Computed values

BiGa<sub>2</sub>P in I-42d, No. 122; r2SCAN+rVV10; largest principal value of the r2SCAN BTE lattice thermal conductivity tensor at 300 K 13.12 W m⁻¹ K⁻¹
Mo3S3Br in R-3; r2SCAN meta-GGA; crystallographic density D<sub>x</sub> 5.53 g/cm^3; formation energy ΔE<sub>cp</sub> relative to the most competing phases 11 meV/atom; cohesive energy 4.68 eV/atom; DOS at the Fermi level 0.63 per eV per atom
Al<sub>4</sub>AuErGe<sub>2</sub> in R-3m, No. 166; r2SCAN meta-GGA; shear elastic modulus 56 GPa; Young's modulus (Y) 139 GPa
Sc<sub>2</sub>Li<sub>3</sub> in I4/mmm, No. 139; r2SCAN meta-GGA; net spin moment 0.00 Bohr magnetons per atom
HoRbBr<sub>4</sub> in C2/c, No. 15; r2SCAN+rVV10; average volume per atom 43.9 A^3/atom
GeAs<sub>3</sub>Se<sub>6</sub> in R3, No. 146, wavelength: 2070, thickness: 10; r2SCAN meta-GGA; yellowness (b*) -1; C* (CIE L*C*h) 3; solar absorptance of a flat surface 66 %; luminous transmittance in daylight (10 nm film) 41 %; spectral width of the hyperbolic region 0.00 eV; difference in reflectivity between polarization directions at a wavelength of 2070 nm 24 points
AlInAg<sub>2</sub>Se<sub>4</sub> in I-4, No. 82; r2SCAN's bands fitted to HSE06's (with spin-orbit coupling); band-gap energy of the bands employed, from HSE06 with spin-orbit coupling (SOC) 1.54 eV
Ho4Ir7Ge6 in Im-3m; r2SCAN, for the best-conducting or the mean polarisation (remark: above a zero of ε1 at 0.62 eV that is too damped to count); lowest plasmon energy for the electric field along the most conductive direction or averaged over directions 17.75 eV
Ga<sub>2</sub>Cu<sub>3</sub>Sc in P6<sub>3</sub>/mmc, No. 194; r2SCAN meta-GGA; crystallographic density D<sub>x</sub> 7.20 g/cm^3; formation energy ΔE<sub>cp</sub> relative to the most competing phases 35 meV/atom; cohesive energy 3.88 eV/atom; DOS at the Fermi level 0.30 per eV per atom
GaGeO<sub>3</sub> in P-31m, No. 162, temperature: 600; Boltzmann equation in the hybrid HSE06; average lattice thermal conductivity at 600 K from the Boltzmann transport equation (HSE06) 11.33 W m⁻¹ K⁻¹; lowest directional lattice thermal conductivity at 600 K from the Boltzmann transport equation with HSE06 8.80 W m⁻¹ K⁻¹; ratio of κ<sub>L</sub> along the most conductive direction to that along the least conductive at 600 K (Boltzmann transport, HSE06) 1.43; mean frequency-normalised phonon linewidth at 600 K from HSE06 Boltzmann transport 3.00 %; relative coherence contribution to the lattice thermal conductivity at 600 K (BTE, HSE06) 4.00 %
Sc2In4O9 in P-3c1; r2SCAN meta-GGA; high-frequency dielectric constant 4.33; min ω<sub>opt</sub>(Γ) 76 cm⁻¹; maximum phonon frequency ω<sub>max</sub> at Γ (with NAC) 651 cm⁻¹; average frequency of the IR-active modes 311 cm⁻¹
ZnS in R3m; r2SCAN meta-GGA; average volume per atom 19.6 A^3/atom; vs experiment: volume = 19.78 Å³/atom (diffraction)
sulvanite-type NbCu<sub>3</sub>Se<sub>4</sub>, temperature: 600, bands: hse06, carriers: holes, doping: 19; phonons at Γ and the response to a field (r2SCAN+rVV10); static dielectric constant ε<sub>s</sub> (AMSET input) 7.5; effective polar phonon energy 33 meV
InZnPd in Pnma, No. 62; r2SCAN+rVV10; net spin moment 0.00 Bohr magnetons per atom
FeCoB in Fmmm, (101) surface; r2SCAN meta-GGA; E<sub>vac</sub> − E<sub>F</sub> 4.40 eV
ε-Ti<sub>2</sub>N in P4<sub>2</sub>/mnm, No. 136, (111) facet; r2SCAN meta-GGA; E<sub>vac</sub> − E<sub>F</sub> 4.17 eV